First-principles data

DFT (LDA) predicts that C15 ZrZn2 (-2% [001] uniaxial strain) has a volume of 15.5 Å³ per atom. When unstrained ZrZn2 (Fd-3m) is measured, the volume is 16.86 Å³/atom (diffraction).